DFT results

We ran r2SCAN on the (101) surface plane of LiCuIn4 (I422, No. 97) and found that its surface energy is 0.5 J/m².
We ran the study of a defect (r²SCAN+rVV10, against HSE06's band edges) on interstitial H in MgHgSeS (R3m) and found that its defect's formation energy in mid-gap, under the growth that favours it is 1.19 eV.
When Ag2ZnSnSe3S (Cm, No. 8) is calculated with r²SCAN+rVV10, the volume is 25 Å³ per atom.
We ran r2SCAN on the (112) surface plane of LaCoAsH (P4/nmm, No. 129) and found that its work function is 3.3 eV.
When NaZn2GaTe4 (I-42m) is calculated with HSE06, the calculated least direct gap is 1.87 eV, the calculated band gap with spin-orbit coupling is 1.59 eV, the density is 4.83 g/cm³ and the energy above competing phases is 40 meV/atom.
We ran r²SCAN+rVV10 on SnSeS (P21/c, No. 14) and found that its calculated band gap is 1.7 eV. Experimentally, SnSeS (alloy, P-3m1) has a band gap of 1.59 eV (nanostructure, diffuse reflectance).
When Ti6ZnGa (P-6m2, No. 187) is calculated with r2SCAN, the magnetic moment is 0.0 μB per atom.
When K3AuTe (Pnma) is calculated with HSE06, the calculated band gap is 2.4 eV.
We ran r2SCAN on the (110) surface plane of TcFe8 (Fmmm, No. 69) and found that its surface energy is 2.6 J/m².
We ran r2SCAN on Y3ScO6 (R-3, No. 148) and found that its static dielectric constant is 13.
When HfTe3 (Cmcm, No. 63) is calculated with r²SCAN+rVV10, the magnetic moment is 0.0 μB per atom.
We ran the study of adsorption in HSE06+D4 (starting from r²SCAN's structures) on the (121) surface plane of YMoO3 (Pnma, No. 62) and found that its adsorption energy of H2O by HSE06+D4 is -1.50 eV, its adsorption energy of NH3 by HSE06+D4 is -1.72 eV and its adsorption energy of H2O less that of NH3 by HSE06+D4 is 0.22 eV.
We ran PBEsol on Pr2Ir3Al (P63/mmc, No. 194) and found that its formation energy is -0.7 eV per atom.
We ran r2SCAN on Zr2B (I4/m, No. 87) and found that its density is 6.49 g/cm³, its energy above competing phases is 118 meV/atom, its cohesive energy is 6.27 eV/atom and its states at Fermi level is 0.60 per eV per atom.
When Zn3Al2Se6 (R3) is calculated with r²SCAN+rVV10, the density is 4.64 g/cm³, the energy above competing phases is 22 meV/atom and the cohesive energy is 3.51 eV/atom.
When Mg4Mo2O9 (P-3c1, No. 165) is calculated with r²SCAN+rVV10, the density is 4.62 g/cm³, the energy above competing phases is 78 meV/atom and the cohesive energy is 5.58 eV/atom.
We ran r²SCAN0 on Mg31VO32 (Pm-3m, No. 221) and found that its calculated band gap is 5.0 eV.
We ran B3LYP on Mg26NiSe27 (Fm-3m, No. 225) (remark: the magnetic order is undecided) and found that its largest atomic moment is 1.52 μB and its magnetisation is 0.02 T.
When BaMn2Ru4O11 (P63mc, No. 186) is calculated with r2SCAN, the shear modulus is 72 GPa and the Young's modulus is 188 GPa.
We ran r²SCANh on ordered Cd0.25Zn0.75Se (P-43m, No. 215) and found that its magnetic moment is 0.0 μB per atom.
We ran HSE06 on aragonite-type BaCO3 and found that its calculated least direct gap is 6.28 eV.
When Mg(OH)F (Pnma, No. 62) is calculated with r²SCAN+rVV10, the magnetic moment is 0.0 μB per atom.
When the (210) surface plane of LaY17Ir6O36 (P1, No. 1) is calculated with r2SCAN (remark: may be polar), the surface energy is 1.5 J/m².
When ZrNi4Au (F-43m, No. 216) is calculated with r2SCAN, the bulk modulus is 202 GPa.
When the (041) surface plane of Hf2NbAl (Cmcm, No. 63) is calculated with r2SCAN, the surface energy is 2.1 J/m².
We ran r²SCAN+U on Zn4Cr3Sb(P2O7)4 (P1) and found that its largest atomic moment is 3.13 μB, its magnetisation is 0.00 T and its lead of parallel spins over the best other order is -1 meV per magnetic atom.
When the (001) surface plane of anti-K2NiF4-type Ca4Bi2O is calculated with HSE06, as a correction to r²SCAN+rVV10, the ionisation energy by HSE06 at the most stable face is 3.99 eV and the electron affinity by HSE06 is 2.56 eV.
We ran r²SCAN+U+rVV10 on the (120) surface plane of Fe9O10 (P-1, No. 2) and found that its ionization energy is 4.2 eV.
When Li2ZnGeS4 (Pc, No. 7) is calculated with r2SCAN, the volume is 20 Å³ per atom. When it is measured, the volume is 19.84 Å³/atom (296 K, diffraction).
We ran HSE06 on GaN and found that its calculated band gap is 3.2 eV. Experiment gives GaN (P63mc) a band gap of 3.4 eV (2H).
When CdAs2 (I4122, No. 98) is calculated with HSE06, the calculated least direct gap is 1.50 eV and the calculated band gap with spin-orbit coupling is 0.93 eV. In experiments on CdAs2 (I4122), the band gap is 1.0 eV (tetragonal).
We ran r²SCAN+rVV10 on As2Te2S (C2/m, No. 12) and found that its density is 5.37 g/cm³, its energy above competing phases is 33 meV/atom and its cohesive energy is 2.88 eV/atom.